First-principles data

CaAgAs (P-62m) (-0.8% biaxial strain in the (0001) plane) was studied in PET-MAD-S 1.6 (machine-learned potential), where its volume equals 21.1 Å³/atom. Experimentally, unstrained CaAgAs (P-62m) has a volume of 21.32 Å³/atom (diffraction). GaInAl2N4 (P4/mmm) (at 8 GPa) was studied in PBEsol, where its volume equals 9.5 Å³/atom. Eu<sub>3</sub>CdO<sub>4</sub> (No. 221) was studied in MACE-MPA-0 (machine-learned potential), where its volume equals 15.8 Å³/atom. rock-salt lanthanum arsenide (-1.5% (110) biaxial strain) was studied in PBE+D4, where its volume equals 28.4 Å³/atom. Experimentally, unstrained LaAs (Fm-3m) has a volume of 29.09 Å³/atom (diffraction). Within PET-OMat-S (machine-learned potential), CSi5 (I-4m2) is found to have a volume of 16.7 Å³/atom. Mg2GeO4 (Fd-3m) was studied in PW91, where its volume equals 10.4 Å³/atom. Experiment gives Mg2GeO4 (Fd-3m) a volume of 10.01 Å³/atom (diffraction). CaGa<sub>2</sub>H<sub>2</sub> (No. 164) was studied in PBEsol, where its volume equals 13.7 Å³/atom. MoReS<sub>3</sub>Te (No. 156) (-0.5% (0001) biaxial strain) was studied in PBE+D3(BJ), where its volume equals 18.3 Å³/atom. Within SevenNet-0 (machine-learned potential), ErTaO2S2 (R-3m) is found to have a volume of 15.9 Å³/atom. Within rev-vdW-DF2, η-Hf<sub>3</sub>N<sub>2</sub> is found to have a volume of 13.8 Å³/atom. Ni<sub>3</sub>Ag<sub>3</sub>Sn<sub>2</sub> (No. 6) was studied in PET-OMat-S (machine-learned potential), where its volume equals 16.2 Å³/atom. Cs2NaCl3 (P-3m1) was studied in LAK, where its volume equals 34.2 Å³/atom. Within WC, trivanadium tetrasulfide (No. 176) is found to have a volume of 16.2 Å³/atom. Experiment gives V3S4 (P63/m) a volume of 16.99 Å³/atom (295 K, diffraction). Within LDA, Pb<sub>2</sub>ZrSnO<sub>6</sub> (No. 99) is found to have a volume of 13.7 Å³/atom. LaGdCuO<sub>4</sub> (No. 107) was studied in PBE, where its volume equals 13.8 Å³/atom. Within MACE-MPA-0 (machine-learned potential), Ru<sub>2</sub>Pt (No. 155) is found to have a volume of 14.3 Å³/atom.